When B₂GeNb₄Sn (P6̄m2) is calculated with PET-OMat-S (machine-learned potential), the volume per atom is 15.9 Å³/atom.

We ran DFT (LDA) on NiTi martensite and found that its volume per atom is 12.9 Å³/atom. Experiment gives it a volume of 13.64 Å³/atom (diffraction).